Benchmark for Tb2CuGe4O12 (P-1)

Volume: calculated: r²SCAN+U 13.29 Å³/atom; r2SCAN 13.28 Å³/atom; HSE06 13.4 Å³/atom; PBE 13.81 Å³/atom | experiment: 13.33 Å³/atom (diffraction)